DFT results

Q: What does HISS give for GaAlSb2 (C2/m)?
A: The computed band gap is 0.7 eV.

Q: What does TM give for Y2TeSeF2 (C2/m) (-0.5% biaxial strain in the (010) plane)?
A: The computed band gap is 1.0 eV.

Q: What does HSE06 give for GaAlNAs (P3m1) (at 9 GPa)?
A: The computed band gap is 0.0 eV.

Task: estimate the HSE06 result for Ga3Al2N4P (R3m).
Answer: computed band gap 0.0 eV

Task: estimate the HSE06 result for O8 Se1 Te3 (C2, #5) (external pressure of 2 GPa).
Answer: computed band gap 4.2 eV

Task: estimate the HSE06 result for half-Heusler HfPtGe (F-43m, #216) (external pressure of 5 GPa).
Answer: computed band gap 1.6 eV

Task: estimate the PBEsol result for fluorite-type PtAl2 (Fm-3m, #225) (-1.2% axial strain in the [111] direction).
Answer: computed band gap 0.0 eV
Experiment gives unstrained PtAl2 (Fm-3m) a band gap of 0 eV (a metal, no gap).

Task: estimate the HSE06 result for Hg1 Mg2 S2 Se1 (R3m, #160).
Answer: computed band gap 1.6 eV

Q: What does HSE06 give for Ag1 Mg2 Pt1 (P4/mmm, #123)?
A: The computed band gap is 0.0 eV.

Task: estimate the SCAN result for Al2 As1 In2 P3 (Pmm2, #25).
Answer: computed band gap 1.5 eV

Q: What does HSEsol+SOC give for Ga1 Rh1 Sc1 (P-6m2, #187)?
A: The computed band gap is 0.0 eV.

Task: estimate the DD-r2SCANH result for K2Li2MgZnTe4 (Cm).
Answer: computed band gap 2.7 eV

Task: estimate the HSE06 result for Ag1 Al3 Cu1 Ir1 (P2/m, #10) (using the RuIrCuAl3 cell parameters).
Answer: computed band gap 0.0 eV

Task: estimate the rev-vdW-DF2 result for Pb4S2SeTe (P4mm) (+4.5% uniaxial strain along [100], other dimensions held).
Answer: computed band gap 0.3 eV

Task: estimate the sX-LDA result for Ag1 Cd1 Cu1 S4 Sn1 (I-4, #82).
Answer: computed band gap 1.1 eV

Task: estimate the r2SCAN+SOC result for BaPt3 (R-3m) (-4.5% uniaxial strain along [11-20]).
Answer: computed band gap 0.0 eV

Q: What does HSE06 give for La6 Mo1 O12 (R-3, #148) (+1.5% isotropic strain within the (10-10) plane)?
A: The computed band gap is 3.8 eV.

Q: What does HSE06 give for ZnTaVO6 (P1) (+3% biaxial strain in the (001) plane, other dimensions held)?
A: The computed band gap is 4.0 eV.

Task: estimate the HSE06 result for FrBrCl (C2/m) (at 1 GPa).
Answer: computed band gap 3.3 eV

Task: estimate the r²SCAN result for ordered Sc0.75In0.25N (I4/mmm, #139) (+2% axial strain in the [001] direction).
Answer: computed band gap 1.0 eV

Task: estimate the HSEsol+SOC result for Au2 In1 Sb1 (Pm, #6) (+1.5% axial strain in the [010] direction) (remark: doubtful: it relaxed to a cell whose proportions differ from the given one's by over 8%).
Answer: computed band gap 0.0 eV

Task: estimate the HSEsol result for In1 O1 Sc1 Yb2 (P4/mmm, #123).
Answer: computed band gap 0.0 eV

Q: What does MS0 give for ordered W1.5Mo0.5Ru (Cmmm, #65) (using the Nb3MoRu2 cell parameters)?
A: The computed band gap is 0.0 eV.

Task: estimate the HSE06 result for Ca3Sc2O7 (I4/mmm).
Answer: computed band gap 0.0 eV

Task: estimate the PBEsol+U+D3(BJ)-ATM result for CdV2O6 (C2/m) (on the lattice of ZnV2O6).
Answer: computed band gap 2.7 eV

Q: What does PBEsol give for Br1 Cl2 Cu2 Hg1 I1 (P1, #1) (+1.6% isotropic strain within the (001) plane)?
A: The computed band gap is 0.3 eV.

Task: estimate the GW (G0W0@PBE) result for Ag1 La1 Li2 P2 (P-3m1, #164) (using the NaLi2LaP2 cell parameters).
Answer: computed band gap 0.6 eV

Q: What does DD-r2SCANH give for Bi4 Ge1 Te7 (P-3m1, #164) (-2.4% axial strain in the [11-20] direction)?
A: The computed band gap is 0.9 eV.
Experiment gives unstrained Bi4 Ge1 Te7 (P-3m1) a band gap of 0.21 eV (powder, temperature dependence of resistivity in the intrinsic region).

Q: What does PBEsol give for ScZrIr2 (C2/m)?
A: The computed band gap is 0.0 eV.

Q: What does HISS give for Pb1 Se5 Sr4 (I4/m, #87) (using the Sr4PbS5 cell parameters)?
A: The computed band gap is 2.7 eV.

Q: What does HSE06 give for Ti4Si3Ge (Cmmm)?
A: The computed band gap is 0.0 eV.

Q: What does HSE12s give for cinnabar-type HgO (+1.5% isotropic strain within the (11-20) plane)?
A: The computed band gap is 2.7 eV.
Experimentally, unstrained HgO (Pnma) has a band gap of 1.9 eV (powder).